Calculated properties

r2SCAN+rVV10 run on CoTiF6 (cobalt titanium fluoride) (Fm-3m), point defect V_Co^×, 32-site supercell, all Δμ = 0 relative to the elemental phases (remark: not the ground state; doubtful: it includes the strain energy of another functional's geometry) finished: ΔEf = 3.73 eV
PBEsol run on Ge5SiN8 (R-3m), neutral Ge vacancy (6-fold site), 28-atom cell (remark: doubtful: the moment doesn't fit the electron count, so bands are partly filled on this k-mesh) finished: net spin magnetization integrated over the cell = 0.972 μB, largest atomic spin magnetic moment = 0.066 μB
PBE run on Na4SbVAs4 (I222), (010) surface, 7.0 Å film finished: E_vac − E_VBM = 3.75 eV
HSE06@PBE run on BiSbSe3 (Pnma), (100) surface plane, 11.6 Å thick layer finished: theoretical direct band gap = 1.573 eV
PBEsol run on rock salt HfN, point defect V_N^×, supercell size: 32 atoms finished: near-Fermi-level density of states (DOS, window half-width ≈ 0.4 eV) = 0.321 states/eV per atom
PBE+D3 run on ZnSnSi2O7 (C2), Ge substituting for Si, 1 in 6 (remark: doubtful: it includes the strain energy of another functional's geometry) finished: substitution energy = 3.64 eV
LDA run on SnZnSe2 (tin zinc selenide) (R3m), freestanding sheet, 3L (remark: doubtful) finished: E_vac − E_CBM = 4.33 eV
SevenNet-0 (machine-learned potential) run on ZnSiO3 (Imm2), point defect N_O (site 3 of 4), sublattice concentration 1/30 finished: substitution energy = 4.42 eV
r2SCAN run on ordered CdSe0.75S0.25 (P-43m) finished: bulk modulus B = 54 GPa
PBE run on AlIn3SbAs3 (R3m), point defect Sb_Al^×, 32-site supercell, all Δμ = 0 relative to the elemental phases (remark: doubtful: it includes the strain energy of another functional's geometry) finished: ΔEf = 2.26 eV
rSCAN run on ordered AlAs0.5Sb0.5 (R3m), point defect Cd_Al (next to 3 As and 1 Sb), sublattice concentration 1/14 (remark: doubtful: it includes the strain energy of another functional's geometry) finished: substitution energy = 0.90 eV
PBE+D3(BJ) run on Sb2Se3 (Pnma), freestanding sheet, 2L finished: E_vac − E_VBM = 4.96 eV; vs experiment: Sb2Se3 (orthorhombic, Pbnm setting, Pnma): ionisation energy = 5.13 eV ((100) face, XPS valence band edge and secondary electron cut-off)